[PET-MAD-S 1.6 (machine-learned potential)] orthorhombic In5GaP5Bi (Pmm2): lowest optical phonon frequency at Γ (imaginary shown as negative) = 26.02 cm-1, average lattice thermal conductivity at 300 K = 5.863 W/(m·K), mean κ_lat of the monoisotopic crystal at T = 300 K = 5.900 W/(m·K)
[GGA-PBEsol] rhombohedral Sn8SSe3Te4 (R-3m): bulk modulus B = 53 GPa
[HSE06] cubic TiTaCr4 (F-43m): bulk modulus B = 255 GPa
[LDA] orthorhombic ZnAsP (I2_12_12_1) (remark: without LO-TO splitting): highest-frequency Γ mode without LO–TO splitting = 387 cm-1
[RPA@r²SCAN] rhombohedral VAl (R-3m): ΔE relative to Cmmm = 168.3 meV per atom
[GGA-PBEsol] TiV2CN2 (P-3m1): atomic volume = 9 Å³/atom
[LDA] monoclinic lithium azide (LiN3) (C2/m): calculated energy band gap = 3.7 eV
[TM] monoclinic RbK2NaI4 (P2/m): conduction-band effective mass = 0.33 m_e
[r²SCAN] triclinic Hf3ZrO8 (P1): formation energy per atom = -3.8 eV per atom
[r²SCAN] rhombohedral Y2SnSe (R-3m): bulk modulus B = 61 GPa
[PET-OMat-S (machine-learned potential)] tetragonal Ti2ZrRh (P4/mmm): formation energy per atom = -0.4 eV per atom
[r²SCAN] rhombohedral CaBi2SnO6 (R3), +1% uniaxial strain along [11-20]: lowest optical phonon frequency at Γ (imaginary shown as negative) = 57.72 cm-1, mean electronic dielectric constant ε_∞ = 4.733, mean long-wavelength refractive index = 2.176
[HSE06] tetragonal cesium lead chloride (CsPbCl3) (I4/mcm), on the lattice of CsPbBr3: mean NN distance = 3.159 Å, mean Cl-site bond distance (CN = 2) = 2.978 Å
[GGA-PBEsol] cubic NaLi3TiS4 (P-43m): bulk modulus B = 24 GPa
[GGA-PBEsol] rhombohedral LiLaTe2 (R-3m): formation energy per atom = -1.3 eV per atom
[PET-OMAD-S (machine-learned potential)] hexagonal Al5C3N (P6_3mc), -0.5% uniaxial strain along [11-20]: atomic volume = 11 Å³/atom; vs measured: unstrained Al5C3N (P63mc): volume = 11.22 Å³/atom (diffraction)